First-principles data

WMoO6 (P4cc), neutral W-on-Mo antisite, 32-atom cell, from the pure elements; PW91 (remark: doubtful: it includes the strain energy of another functional's geometry); E_f: -0.97 eV
ordered TaW₀.₅Mo₀.₅P₂ (Cm), arsenic incorporated on the phosphorus sublattice (As_P) (next to 2 Mo and 4 Ta), 8.33% As; r2SCAN; electronic density of states near the Fermi level (within about 0.4 eV): 0.399 states/eV per atom
ordered Ta₀.₂₅Nb₀.₇₅ (Fm3̄m), (1 1 0) face, 7.0 Å film; PBE; γ_surf: 2.17 J/m2
ordered Mg₀.₇₅Zn₀.₂₅O (P6̄m2), neutral vacancy on the magnesium sublattice (V_Mg) (site 1 of 2), 32-atom cell; LDA (remark: doubtful: the moment doesn't fit the electron count, so bands are partly filled on this k-mesh); cell spin magnetic moment: 1.565 μ_B; maximum atom-resolved spin moment: 0.176 μ_B
magnesium monoxide (P4₂/mnm), neutral hydrogen interstitial (Hᵢ), 32-atom cell, Mg-rich; LAK (remark: doubtful: it includes the strain energy of another functional's geometry); E_f: 3.18 eV
MoP2 (C2/m), (100) surface, 11.2 Å film; PBE; mean nearest-neighbour distance: 2.414 Å; film thickness (nucleus to nucleus): 9.382 Å; separation of the closest pair of atoms: 2.253 Å
In₅Sb₄Bi (R3m); PBEsol; wavenumber of the lowest-lying optical phonon at the Brillouin zone centre (negative if imaginary): 20.06 cm^-1
ordered Ga₀.₄Al₀.₆As₀.₂Sb₀.₈ (Imm2); PET-OMAD-S (machine-learned potential); G_VRH: 28.76 GPa; polycrystalline Young's modulus (Hill): 72.97 GPa; νH: 0.269; hardness (Vickers, empirical estimate): 4.343 GPa; speed of sound (longitudinal, polycrystalline): 4.397 km s⁻¹; polycrystalline transverse sound velocity: 2.473 km s⁻¹
FeB-type hafnium monosilicide (Pnma), (1 0 0) face, 10.2 Å film; r2SCAN; mean nearest-neighbour distance: 2.545 Å; film thickness (nucleus to nucleus): 8.638 Å; separation of the closest pair of atoms: 2.423 Å
titanium(IV) oxide (P6₂22), (101̄1) face, 3.9 Å film; r2SCAN; ionization potential (IP): 7.80 eV [measured: TiO2 (phase not stated): ionisation energy = 7.3 eV]
Sc2O2Se (I4/mmm), neutral Se vacancy, 45-atom cell, from the pure elements; PBE; E_f: 2.97 eV
ordered InGa₀.₅Al₀.₅O₃ (P6̄m2), neutral vacancy on the indium sublattice (V_In), 30-atom cell, from the pure elements; r2SCAN; E_f: 9.75 eV
MgTa2O6 (P42/mnm), (001) surface, 18.5 Å film; HSE06@PBE; E_vac − E_CBM: 4.08 eV
CuPt-ordered GaAlAs2 (R3m), (11-20) surface, 4.0 Å film; HSE06@PBE; calculated minimum direct energy gap: 2.557 eV
PbSb2O6-type strontium metaantimonate (P3̄1m); PBEsol; mean atomic volume: 14.5 Å³ per atom [measured: volume = 14.35 Å³/atom (294 K, diffraction)]
AlIn₅As₆ (P1), magnesium incorporated on the indium sublattice (Mg_In) (site 2 of 5), 1 in 20; r2SCAN; a: 4.247 Å; unit cell dimension b: 8.521 Å; c-axis lattice parameter: 9.553 Å; mean dopant-site bond length (CN = 4): 2.581 Å; per-atom volume change ΔV/V0: -0.338 %